At the hybrid DFT (HSE06) level, Li2CdGeSe4 [I-42m] shows a theoretical maximum gap around the Fermi energy of 2.475 eV and a theoretical HOMO-LUMO gap of 2.475 eV. Experiment gives Li2CdGeSe4 (Pna21) a band gap of 2.5 eV (powder, diffuse reflectance). According to rSCAN, neutral interstitial Ga in In5GaP6 [P3m1] (36 atoms/cell) has a theoretical maximum gap around the Fermi energy of 0.500 eV and a theoretical HOMO-LUMO gap of 0.000 eV. At the HSE06@PBE level, zinc silicon nitride [P3m1] shows a theoretical maximum gap around the Fermi energy of 2.431 eV and a theoretical HOMO-LUMO gap of 2.431 eV. According to rev-vdW-DF2, TiSiC2 [R3m] has a theoretical maximum gap around the Fermi energy of 1.289 eV and a theoretical HOMO-LUMO gap of 1.289 eV. At the hybrid DFT (HSE06) level, Mg2SnSiN4 [I-4] shows a theoretical maximum gap around the Fermi energy of 3.585 eV and a theoretical HOMO-LUMO gap of 3.585 eV. At the HSE06@PBE level, Ga3AlO6 [Cm] shows a theoretical maximum gap around the Fermi energy of 4.201 eV and a theoretical HOMO-LUMO gap of 4.201 eV. In the lab, Al0.5Ga1.5O3 (alloy, monoclinic beta, C2/m) shows a band gap of 5.15 eV (film, XPS energy loss onset). According to PBE+D3(BJ), GaAlInP2As [Cm] has a theoretical maximum gap around the Fermi energy of 0.994 eV and a theoretical HOMO-LUMO gap of 0.994 eV. According to PBE+D3(BJ), W3MoS5Se3 [P3m1] has a theoretical maximum gap around the Fermi energy of 0.516 eV and a theoretical HOMO-LUMO gap of 0.516 eV. At the HSE06@PBE level, a neutral Cd-on-Zn antisite in CdZnGe2O6 [R3] (40-atom cell) shows a theoretical maximum gap around the Fermi energy of 3.313 eV and a theoretical HOMO-LUMO gap of 3.313 eV. At the r2SCANh level, calcite-type chromium(III) borate shows a theoretical maximum gap around the Fermi energy of 3.849 eV, a theoretical HOMO-LUMO gap of 3.849 eV and a highest spin moment of any atom of 2.480 μ_B. According to hybrid DFT (HSE06), W2S3Se [P3m1] has a theoretical maximum gap around the Fermi energy of 1.400 eV and a theoretical HOMO-LUMO gap of 1.400 eV. According to HSE06@PBE, MgCdZnTe3 [P63mc] has a theoretical maximum gap around the Fermi energy of 1.806 eV and a theoretical HOMO-LUMO gap of 1.806 eV.